Simulation summary

SrRu2O6 (P-31m), -4.5% equibiaxial strain in (0001), other strain components zero by GGA-PBEsol (remark: without LO-TO splitting) => highest Γ-point phonon frequency 672 cm⁻¹ [experimental value: unstrained SrRu2O6 (layered hexagonal, Ru honeycomb, P-31m): highest zone-centre phonon = 632.5 cm⁻¹ (powder, 300 K, polarized Raman)]
Al2P2SeS5 (Cm) by r²SCAN+D3(BJ) => average distance from Se to its 2 nearest neighbors 2.400 Å, average distance from S to its 2 nearest neighbors 2.255 Å
bcc sulfur hexafluoride by r²SCAN+D3(BJ) (remark: doubtful: two programs disagree under rVV10) => volume per atom 13.7 A^3/atom [experimental value: SF6 (C2/m): volume = 12.64 Å³/atom (diffraction)]
Ba2SrCu6Al3 (C2/m) by HISS+SOC => mixing energy relative to BaCu2Al and SrCu2Al in the R-3m structure 2.619 meV/atom
In2PbBr2I2 (C2/m) by GGA-PBEsol => volume per atom 36.7 A^3/atom
ordered Sr2Cd0.5Hg0.5As2 (Cm) by GGA-PBEsol => volume per atom 27.9 A^3/atom
sodium carbide (P-62m) by PET-MAD-S 1.6 (machine-learned potential) => volume per atom 16.3 A^3/atom [experimental value: NaC (I41/acd): volume = 18.12 Å³/atom (diffraction)]
Ca4BiS2I (I4/mmm) by LDA => incompressibility 47 GPa